Simulation summary

K3Sr [Pm-3m]; DFT-PBEsol; E_f: 0.12 eV atom⁻¹
orthorhombic ordered Sn0.4Ge0.2Si0.4 [Imm2, no. 44], +1.2% uniaxial strain along [100]; DFT-PBEsol; density of states within about 0.2 eV of the Fermi energy: 0.076 states/eV per atom; strain energy Es: 0.864 meV per atom; uniaxial tensile stress (negative in compression): 0.960 GPa
SnSb2Se2Te2 [R-3m], -1.6% biaxial strain in the (0001) plane; DFT-r2SCAN; cell parameter a: 4.189 Å; lattice parameter c: 39.11 Å; ρ: 6.498 g/cm^3; mean nearest-neighbour (NN) spacing: 2.957 Å; smallest first-neighbour distance of antimony: 2.985 Å; maximum first-shell bond length around antimony: 3.223 Å
19H-silicon carbide, -2.4% biaxial strain in the (0001) plane; DFT-PBE; strain component in the direction normal to (0001): 0.482 %
monoclinic ZrGeSi2O8 [C2, no. 5], -1.5% biaxial strain in the (100) plane; SevenNet-0 (machine-learned potential); strain energy Es: 0.596 meV per atom; mean in-plane stress σ∥ (positive = tensile): -0.308 GPa
HfTiSi4 [Amm2], +1% uniaxial strain along [100]; MACE-MPA-0 (machine-learned potential); cell volume per atom: 15.3 Å³ per atom
BaFI [F-43m], at 4 GPa; DFT (LDA); calculated direct band gap: 4.908 eV
trigonal PbSbAsO6 [P312, no. 149], +1.2% biaxial strain in the (0001) plane; DFT-PBE; calculated VBM–CBM gap: 1.69 eV
monoclinic ordered AlP0.75Sb0.25 [Cm, no. 8]; GFN1-xTB (tight binding); cell volume per atom: 22.0 Å³ per atom
trigonal ordered AlAs0.5Sb0.5 [P3m1, no. 156], +2% uniaxial strain along [1-100], other dimensions held; DFT (LDA) (remark: without LO-TO splitting); top zone-centre optical mode: 359 cm^-1
tetragonal CdHg2 [I4/mmm, no. 139]; MACE-MPA-0 (machine-learned potential) (remark: doubtful: it relaxed to a cell whose proportions differ from the given one's by over 8%); lowest zone-center optical phonon frequency (negative if imaginary): 25.65 cm^-1
LiHgB12 [P6/mmm], on the lattice of LiHgC12; DFT-PBE; mean bond length between the B site and its 3 nearest neighbours: 1.432 Å
KLuS2 [R-3m], +3% biaxial strain in the (10-10) plane; HSE06@PBE; calculated direct band gap: 4.156 eV
orthorhombic TiNbSiGe [Pmmm, no. 47]; DFT-PBE; density of states within about 0.2 eV of the Fermi energy: 0.609 states/eV per atom; mean Fermi velocity ⟨vF⟩: 4.597 10⁵ m/s
rhombohedral boron subphosphide [R-3m, no. 166], +1% biaxial strain in the (10-10) plane; HSE06@PBE (remark: doubtful: the step to a band edge, which was taken from another method's bands, may not hold here); calculated direct band gap: 3.498 eV
monoclinic Al2NiRu [P21, no. 4]; DFT-PBE; E_f: -0.53 eV atom⁻¹
tetragonal Ni3Pd3PtFe [P-4m2, no. 115]; SevenNet-0 (machine-learned potential); cell volume per atom: 13.4 Å³ per atom
wurtzite aluminium phosphide [P63mc, no. 186]; DFT-PBEsol; static relative permittivity: 10.6; vs experimental value: AlP (zincblende, F-43m): static permittivity = 9.8
tetragonal cobalt [I4/mmm, no. 139]; r2SCAN+rVV10 (remark: doubtful: it relaxed to a cell whose proportions differ from the given one's by over 8%); ν (Hill average): 0.290; longitudinal wave velocity of the polycrystalline aggregate: 6.271 km/s; isotropic aggregate VS: 3.408 km/s; Debye temperature derived from elastic moduli: 510.8 K; vs experimental value: Co (P63/mmc): longitudinal speed of sound = 5.88 km/s (293 K), transverse speed of sound = 3.04 km/s, Debye temperature = 401 K; Co (fcc + hcp): Poisson's ratio = 0.32 (polycrystal, cast, mixed 33% fcc and 67% hcp)
monoclinic Ni2CoMn [C2/m, no. 12]; SevenNet-l3i5 (machine-learned potential) (remark: without LO-TO splitting); top zone-centre optical mode: 317 cm^-1
HfFe6Ge6 [P6/mmm]; DFT-PBEsol; density of states within about 0.4 eV of the Fermi energy: 0.893 states/eV per atom; electron spin polarization in an energy window around EF: -24.25 %; largest single-site spin moment (m_max): 1.846 μB; vs experimental value: ordered moment = 1.9 μB (for Fe, powder neutron diffraction at low temperature)
monoclinic GaInO3 [C2/m, no. 12], at 10 GPa; DFT (LDA) (remark: doubtful); directionally averaged hole effective mass (harmonic mean): 1.797 m_0
triclinic tantalum(V) oxide [P-1, no. 2], on the lattice of V2O5; DFT-PBEsol; calculated VBM–CBM gap: 3.10 eV; vs experimental value: unstrained Ta2O5 (phase not stated): band gap = 3.9 eV
cubic lithium cesium molybdate; GW (G0W0@PBE); calculated direct band gap: 6.412 eV; vs experimental value: optical gap = 4.2 eV (single crystal, optical absorption edge)